Calculated properties

Compound; Space group; System; Theory; Cell volume per atom [Å³/atom]; expt.
Hf3SiO8; I-42m; -; r2SCAN meta-GGA; 10.5; -
Ca2O4Ti; Pba2, no. 32; -; r2SCAN meta-GGA; 12.4; -
Lu3NbO7; Cm, no. 8; -; r2SCAN meta-GGA; 12.4; -
B17Hf10Pt3; P-3m1, no. 164; -; r2SCAN meta-GGA; 11.1; -
orthorhombic GeS; Pnma; -; r²SCAN+D4; 21.0; volume 20.54 Å³/atom (diffraction)
TiV2O7; Pa-3; -; r2SCAN meta-GGA; 15.7; -
BiCdO6Sb; P312, no. 149; -; HSE06 hybrid DFT; 13.5; -
LiBC (lithium borocarbide); P63/mmc, no. 194; -; r²SCAN+rVV10; 7.6; -
S5SrZn4; P213, no. 198; -; r²SCAN+rVV10; 20.8; -
MoTe2 (molybdenum ditelluride); R3m, no. 160; -; HSE06+D3; 23.1; MoTe2 (P63/mmc): volume 24.96 Å³/atom (diffraction)
O4RuTa; C2/m, no. 12; spin polarization neglected; r2SCAN meta-GGA; 11.2; -
O1-NiO2; P-3m1; -; r²SCAN+U+rVV10; 9.6; -